Simulation summary

Calculations on monoclinic V₂MoO₄ in Cc with r²SCAN+U yield an E_f of -2.12 eV per atom. With r²SCAN, we obtain for tetragonal W₂Fe₈Si₅ in P4₂/mnm an E_f of -0.12 eV per atom. With r²SCAN, we obtain for AlMo2N5 in P-3 (no spin) an E_f of -0.65 eV per atom. Calculations on orthorhombic LiGdHfO₄ in Pnma with r²SCAN+rVV10 yield an E_f of -3.50 eV per atom. With r²SCAN, we obtain for triclinic Ni₉Ge in P1̄ an E_f of -0.07 eV per atom. Calculations on hexagonal NbVSe₄ in P6₃/mmc with r²SCAN+rVV10 yield an E_f of -0.92 eV per atom. Calculations on orthorhombic ScVO₃ in Pnma with r²SCAN+U yield an E_f of -3.20 eV per atom. With r²SCAN, we obtain for monoclinic Ba₂La₂NbAs₅ in C2 an E_f of -1.25 eV per atom. Calculations on monoclinic Ag₄MoO₄ in P2₁/c (spin polarization neglected) with r²SCAN yield an E_f of -0.99 eV per atom. Calculations on trigonal TiCoNi₂Sb₄ in P3m1 with r²SCAN+rVV10 yield an E_f of -0.24 eV per atom. With r²SCAN, we obtain for monoclinic ordered BeGa₀.₅Al₂.₅SiN₅ in P2₁ an E_f of -1.41 eV per atom. With r²SCAN+U, we obtain for Fe2O(PO4) in I41md an E_f of -2.08 eV per atom. Calculations on tetragonal CoSbO₄ in I4₁md with r²SCAN+U yield an E_f of -1.45 eV per atom. Experimentally, SrBr2 (P4/n) has a formation enthalpy of -717.6 kJ/mol (298 K). Calculations on orthorhombic SrBr₂ in Pbca with r²SCAN yield an E_f of -2.42 eV per atom. In the lab, Bi2O3 (P21/c) shows a formation enthalpy of -570.7 kJ/mol (298 K, Kubaschewski thermochemical tables). Calculations on Bi2O3 in P-3m1 with r²SCAN yield an E_f of -1.18 eV per atom. Calculations on cubic MgCoCuSn in F4̄3m with r²SCAN yield an E_f of 0.04 eV per atom. With r²SCAN, we obtain for orthorhombic Cu₂VO₅ in Pnma an E_f of -1.44 eV per atom. With r²SCAN, we obtain for tetragonal Nd₄CuMn₃P₃O₄Te in P4/nmm an E_f of -2.11 eV per atom. Calculations on tetragonal ScTi₂C₂N in I4/mmm with r²SCAN yield an E_f of -1.31 eV per atom. Calculations on orthorhombic Zn₃FeO₄ in Cmcm with r²SCAN+U yield an E_f of -1.43 eV per atom. Calculations on orthorhombic Yb₂MgF₆ in Cmce with r²SCAN yield an E_f of -3.90 eV per atom. Calculations on orthorhombic EuPtTiTe₅ in Cmc2₁ with r²SCAN yield an E_f of -0.84 eV per atom. With r²SCAN+U, we obtain for TiRuO4 in P21/c an E_f of -2.16 eV per atom. With r²SCAN, we obtain for tetragonal CrHf₃N₃ in P4/mmm an E_f of -1.61 eV per atom. With r²SCAN, we obtain for hexagonal Mo₃GaC₂ in P6̄m2 an E_f of -0.10 eV per atom. With r²SCAN+rVV10, we obtain for monoclinic HfZrSnO₅ in P2₁/c an E_f of -3.21 eV per atom. Calculations on NiTi2NbN5 in Cmcm with r²SCAN yield an E_f of -1.11 eV per atom. Calculations on cubic ordered InSb₀.₇₅As₀.₂₅ in P4̄3m with r²SCAN+rVV10 yield an E_f of -0.23 eV per atom. Calculations on Pr2Co12P7 in P-6 with r²SCAN yield an E_f of -0.65 eV per atom. Calculations on orthorhombic Cu₃CdSbS₅ in Pnma with r²SCAN+rVV10 yield an E_f of -0.36 eV per atom. With r²SCAN+rVV10, we obtain for AlSbO4 in P-421m an E_f of -2.38 eV per atom. With rev-vdW-DF2, we obtain for trigonal ZrTi₂S₆ in P3̄1m an E_f of -1.46 eV per atom.